Calculations on Sb substituting for Te in a sheet of WSTe (8.33% Sb) with PBE+D3(BJ) (remark: doubtful) yield a workfunction of 5.65 eV.
With DFT (PBEsol), we obtain for Ge substituting for Ga (site 1 of 4) in Ga4Al3PAs6 (R3m) (8.33% Ge) a computed ε(lowest unoccupied) − ε(highest occupied) of 0.000 eV.
Calculations on Pb4SSeTe2 (R3m) with DFT (PBE) yield an elastic stiffness coefficient c13 of 32.55 GPa, an elastic stiffness coefficient c33 of 65.19 GPa, an elastic stiffness coefficient c44 of 39.23 GPa and a νH of 0.249.
With revPBE+D3(BJ), we obtain for face-centered cubic cadmium(001) (t_film = 6.8 Å) a workfunction of 3.81 eV. When Cd (hcp, P63/mmc) is measured, the work function is 4.2 eV.
Calculations on TiMoGe₂Si₂(110) (F222, No. 22) (t_film = 8.4 Å) with DFT (PBE) yield a mean distance to the closest neighbouring atom of 2.531 Å, a film thickness t from the outermost nuclear positions of 7.853 Å and a min. internuclear distance of 2.465 Å.
With DFT (PBEsol), we obtain for NaInTe₂ (I4/mcm, No. 140) an a of 8.219 Å, a unit-cell parameter c of 7.124 Å, a density ρ of 5.425 g/cm³, a mean distance to the closest neighbouring atom of 2.987 Å and a min. internuclear distance of 2.822 Å. When it is measured, a = 8.33 Å.
With DFT (PBEsol), we obtain for CaCd₃Ge (P4/nmm, No. 129) a density of states within about 0.4 eV of the Fermi energy of 0.401 states/eV per atom.
Calculations on AgP₂VSe₆ (C2, No. 5) with PBE+D3(BJ) yield a density of states within about 0.2 eV of the Fermi energy of 0.474 states/eV per atom, a spin polarization near EF of 99.81 % and a largest atomic spin magnetic moment of 1.902 Bohr magnetons.
Calculations on a freestanding sheet of Sc₄Se₂TeS₃ with DFT (PBE) (remark: doubtful: it includes the strain energy of another functional's geometry) yield a formation energy from the elements of -1.70 eV atom⁻¹.
Calculations on a freestanding sheet of MgSn₃O₄ (I4mm, No. 107) (1-layer-thick film) with vdW-DF-C09 (remark: doubtful) yield an ionization potential (IP) of 5.11 eV.
Calculations on the (11-20) surface of VTiCN (R3m) (7.4 Å film) with DFT (PBEsol) yield a mean distance to the closest neighbouring atom of 1.957 Å, a film thickness t from the outermost nuclear positions of 5.982 Å and a min. internuclear distance of 1.892 Å.
With HSE06@PBE, we obtain for a sheet of SnGe3S4Se4 (remark: doubtful) a CBM depth below vacuum of 5.33 eV.
With PBE+D3(BJ), we obtain for a freestanding sheet of In₂SeS (R3m, No. 160) (1-layer-thick film) a mean distance to the closest neighbouring atom of 2.599 Å, a separation of the outermost nuclei along the surface normal of 5.289 Å and an a of 3.948 Å.
Calculations on the S_Cl defect in beta-cesium chloride (1 of 16 replaced) with DFT (r2SCAN) yield a substitution energy E_sub of 3.65 eV.
With DFT (PBEsol), we obtain for a neutral O vacancy (site 2 of 3) in β-Mg2P2O7 (C2/m) (33-atom cell) an average nearest-neighbor outward relaxation at the defect site of -0.429 Å and a largest host-atom relaxation distance of 0.430 Å.
With PET-MAD-S 1.6+D3(BJ) (machine-learned potential), we obtain for Hf₃ZrS₅Se₃ (Pm, No. 6) a Voigt–Reuss–Hill shear modulus of 23.08 GPa, a polycrystalline Young's modulus (Hill) of 56.78 GPa and a νH of 0.230.